At the HSE06 level, orthorhombic hafnium orthosilicate (HfSiO₄) [No. 65] shows a cell volume per atom of 10.0 Å3/atom. Experimentally, HfSiO4 (I41/amd) has a volume of 10.73 Å³/atom (diffraction).